{"compound": "FeCo5Li2", "space_group": "I4/mmm", "system": "-1.6% [100] uniaxial strain", "method": "PBEsol", "c-axis lattice parameter [Å]": 11.08, "crystal density [g/cc]": 7.042, "mean nearest-neighbour (NN) spacing [Å]": 2.385, "distance from iron to the closest atom in its first coordination shell [Å]": 2.374, "longest center-to-vertex distance in the Fe coordination polyhedron [Å]": 2.394, "average lateral strain [%]": 0.637}
{"compound": "HfFe6Ge6", "space_group": "P6/mmm", "system": "-0.8% (10-10) biaxial strain", "method": "PBEsol", "c-axis lattice parameter [Å]": 7.888, "crystal density [g/cc]": 9.377, "mean nearest-neighbour (NN) spacing [Å]": 2.463, "distance from germanium to the closest atom in its first coordination shell [Å]": 2.427, "longest center-to-vertex distance in the Ge coordination polyhedron [Å]": 2.693, "relative change in the (10-10) interplanar spacing [%]": 0.634, "observed": "unstrained HfFe6Ge6 (P6/mmm): a = 5.045, c = 8.032 Å (X-ray diffraction)"}
{"compound": "LiCd2ScTe4", "space_group": "I-42m", "method": "PBEsol", "remark": "doubtful", "c-axis lattice parameter [Å]": 12.76}
{"compound": "CoIn6", "space_group": "P4/mmm", "system": "-2% [100] uniaxial strain", "method": "r2SCAN", "c-axis lattice parameter [Å]": 8.189, "crystal density [g/cc]": 7.732, "mean nearest-neighbour (NN) spacing [Å]": 2.804, "distance from indium to the closest atom in its first coordination shell [Å]": 2.659, "longest center-to-vertex distance in the In coordination polyhedron [Å]": 3.433, "average lateral strain [%]": 0.659}
{"compound": "2Ha-TaSe2", "system": "-2% [11-20] uniaxial strain", "method": "r2SCAN+D3(BJ)", "c-axis lattice parameter [Å]": 13.00, "crystal density [g/cc]": 8.529, "mean nearest-neighbour (NN) spacing [Å]": 2.580, "distance from selenium to the closest atom in its first coordination shell [Å]": 2.580, "longest center-to-vertex distance in the Se coordination polyhedron [Å]": 2.598, "average lateral strain [%]": 0.412, "observed": "unstrained TaSe2 (2H, P63/mmc): density = 8.66 g/cm³; unstrained TaSe2 (P63/mmc): a = 3.43, c = 12.71 Å (powder X-ray diffraction)"}
{"compound": "AgCuHgGeS4", "space_group": "I-4", "system": "-3% [100] uniaxial strain", "method": "HSE06", "c-axis lattice parameter [Å]": 11.14, "crystal density [g/cc]": 5.526, "mean nearest-neighbour (NN) spacing [Å]": 2.325, "distance from sulfur to the closest atom in its first coordination shell [Å]": 2.232, "longest center-to-vertex distance in the S coordination polyhedron [Å]": 2.575, "average lateral strain [%]": 1.227}
{"compound": "CO2", "space_group": "P42/mnm", "method": "HSE06+D3", "remark": "doubtful: two programs disagree under rev-vdW-DF2", "c-axis lattice parameter [Å]": 4.806}
{"compound": "HfScIr2", "space_group": "P42/mmc", "system": "+1.2% [100] uniaxial strain", "method": "r2SCAN", "c-axis lattice parameter [Å]": 6.662, "crystal density [g/cc]": 14.84, "mean nearest-neighbour (NN) spacing [Å]": 2.801, "distance from hafnium to the closest atom in its first coordination shell [Å]": 2.795, "longest center-to-vertex distance in the Hf coordination polyhedron [Å]": 2.808, "average lateral strain [%]": -0.859}
{"compound": "PdZrF6", "space_group": "R-3", "system": "6 GPa", "method": "r2SCAN", "remark": "doubtful: two programs disagree under PBEsol", "c-axis lattice parameter [Å]": 14.69}
{"compound": "NaAuTe2", "space_group": "C2/m", "system": "-1% (001) biaxial strain", "method": "r2SCAN", "remark": "doubtful", "c-axis lattice parameter [Å]": 6.895, "relative change in the (001) interplanar spacing [%]": 0.780}
{"compound": "UNi2Ge2", "space_group": "I4/mmm", "system": "+3% (100) biaxial strain", "method": "PBEsol", "c-axis lattice parameter [Å]": 9.879, "crystal density [g/cc]": 10.56, "mean nearest-neighbour (NN) spacing [Å]": 2.488, "distance from germanium to the closest atom in its first coordination shell [Å]": 2.346, "longest center-to-vertex distance in the Ge coordination polyhedron [Å]": 2.482, "relative change in the (100) interplanar spacing [%]": -3.557, "observed": "unstrained UNi2Ge2 (I4/mmm): a = 4.106, c = 9.464 Å (diffraction)"}
{"compound": "HfV2C2", "space_group": "R-3m", "system": "-3% uniaxial strain along [11-20]", "method": "r2SCAN", "c-axis lattice parameter [Å]": 21.70, "crystal density [g/cc]": 8.887, "mean nearest-neighbour (NN) spacing [Å]": 2.065, "distance from vanadium to the closest atom in its first coordination shell [Å]": 2.014, "longest center-to-vertex distance in the V coordination polyhedron [Å]": 2.048, "average lateral strain [%]": 0.620}
{"compound": "anti-Ruddlesden–Popper Ca4As2O", "space_group": "I4/mmm", "system": "-0.75% biaxial strain in the (100) plane", "method": "HSE06", "c-axis lattice parameter [Å]": 15.32, "crystal density [g/cc]": 3.439, "mean nearest-neighbour (NN) spacing [Å]": 2.558, "distance from oxygen to the closest atom in its first coordination shell [Å]": 2.256, "longest center-to-vertex distance in the O coordination polyhedron [Å]": 2.280, "relative change in the (100) interplanar spacing [%]": 0.304, "observed": "unstrained Ca4As2O (I4/mmm): c = 15.449 Å"}
{"compound": "Pt2Si3", "space_group": "P63/mmc", "system": "+0.5% [11-20] uniaxial strain", "method": "r2SCAN", "c-axis lattice parameter [Å]": 12.01, "crystal density [g/cc]": 9.893, "mean nearest-neighbour (NN) spacing [Å]": 2.463, "distance from silicon to the closest atom in its first coordination shell [Å]": 2.420, "longest center-to-vertex distance in the Si coordination polyhedron [Å]": 2.743, "average lateral strain [%]": -0.194, "observed": "Pt2Si3 (P63/mmc): a = 3.841, c = 11.924 Å (film, X-ray diffraction)"}
{"compound": "TiFe2Al", "space_group": "P4/mmm", "system": "-2.25% biaxial strain in the (100) plane", "method": "PBEsol", "c-axis lattice parameter [Å]": 5.590, "crystal density [g/cc]": 6.643, "mean nearest-neighbour (NN) spacing [Å]": 2.473, "distance from iron to the closest atom in its first coordination shell [Å]": 2.470, "longest center-to-vertex distance in the Fe coordination polyhedron [Å]": 2.480, "relative change in the (100) interplanar spacing [%]": 1.924}
{"compound": "SrAg2SeTe", "space_group": "P3m1", "system": "-3% (10-10) biaxial strain", "method": "HSE06", "c-axis lattice parameter [Å]": 7.263, "crystal density [g/cc]": 6.422, "mean nearest-neighbour (NN) spacing [Å]": 2.833, "distance from tellurium to the closest atom in its first coordination shell [Å]": 2.820, "longest center-to-vertex distance in the Te coordination polyhedron [Å]": 2.840, "relative change in the (10-10) interplanar spacing [%]": 2.681}
{"compound": "Li2CdSiS2Se2", "space_group": "Fmm2", "method": "PBEsol", "remark": "doubtful", "c-axis lattice parameter [Å]": 11.20}
{"compound": "SnSb2Te4", "space_group": "R-3m", "system": "-1.5% [1-100] uniaxial strain", "method": "r2SCAN+rVV10", "c-axis lattice parameter [Å]": 42.35, "crystal density [g/cc]": 6.367, "mean nearest-neighbour (NN) spacing [Å]": 3.048, "distance from antimony to the closest atom in its first coordination shell [Å]": 2.990, "longest center-to-vertex distance in the Sb coordination polyhedron [Å]": 3.186, "average lateral strain [%]": 0.514, "observed": "unstrained SnSb2Te4 (rhombohedral septuple-layer, R-3m): c = 41.629 Å (hexagonal setting, powder XRD); unstrained SnSb2Te4 (trigonal, R-3m): density = 6.493 g/cm³ (calculated from lattice parameters)"}
{"compound": "ScTe", "space_group": "P63/mmc", "system": "-0.75% (10-10) biaxial strain", "method": "r2SCAN", "c-axis lattice parameter [Å]": 13.65, "crystal density [g/cc]": 5.680, "mean nearest-neighbour (NN) spacing [Å]": 2.909, "distance from tellurium to the closest atom in its first coordination shell [Å]": 2.887, "longest center-to-vertex distance in the Te coordination polyhedron [Å]": 2.986, "relative change in the (10-10) interplanar spacing [%]": 0.816, "observed": "unstrained ScTe (P63/mmc): a = 4.097, c = 13.602 Å (293 K, diffraction); unstrained ScTe (hexagonal, P63/mmc): density = 5.65 g/cm³ (298 K)"}
{"compound": "C2H12B2N2", "space_group": "P21/c", "method": "r2SCAN+D3(BJ)", "remark": "doubtful", "c-axis lattice parameter [Å]": 9.644}
{"compound": "Ti3C2Si", "space_group": "P63/mmc", "system": "+2% biaxial strain in the (10-10) plane", "method": "r2SCAN", "c-axis lattice parameter [Å]": 18.04, "crystal density [g/cc]": 4.377, "mean nearest-neighbour (NN) spacing [Å]": 2.208, "distance from titanium to the closest atom in its first coordination shell [Å]": 2.081, "longest center-to-vertex distance in the Ti coordination polyhedron [Å]": 2.215, "relative change in the (10-10) interplanar spacing [%]": -0.943, "observed": "unstrained Ti3C2Si (312 MAX phase, P63/mmc): a = 3.067, c = 17.671 Å; unstrained Ti3C2Si (P63/mmc): density = 4.51 g/cm³ (theoretical (fully dense))"}
{"compound": "MnMo7", "space_group": "P4/mmm", "system": "+1.6% (100) biaxial strain", "method": "PBEsol", "c-axis lattice parameter [Å]": 6.273, "crystal density [g/cc]": 10.01, "mean nearest-neighbour (NN) spacing [Å]": 2.667, "distance from manganese to the closest atom in its first coordination shell [Å]": 2.663, "longest center-to-vertex distance in the Mn coordination polyhedron [Å]": 2.720, "relative change in the (100) interplanar spacing [%]": -1.431}
{"compound": "CaAu4In2", "space_group": "I4/mmm", "system": "-2% (100) biaxial strain", "method": "r2SCAN", "c-axis lattice parameter [Å]": 5.650, "crystal density [g/cc]": 12.32, "mean nearest-neighbour (NN) spacing [Å]": 2.825, "distance from gold to the closest atom in its first coordination shell [Å]": 2.782, "relative change in the (100) interplanar spacing [%]": 2.094}
{"compound": "rhombohedral Bi2Se3", "space_group": "R-3m", "system": "-0.5% uniaxial strain along [11-20]", "method": "HSE06+D3", "c-axis lattice parameter [Å]": 29.56, "crystal density [g/cc]": 7.486, "mean nearest-neighbour (NN) spacing [Å]": 2.882, "distance from selenium to the closest atom in its first coordination shell [Å]": 2.836, "longest center-to-vertex distance in the Se coordination polyhedron [Å]": 3.067, "average lateral strain [%]": 0.154, "observed": "unstrained Bi2Se3 (rhombohedral, R-3m): a = 4.14, c = 28.701 Å (300 K, hexagonal setting, powder XRD), density = 7.66 g/cm³ (293 K)"}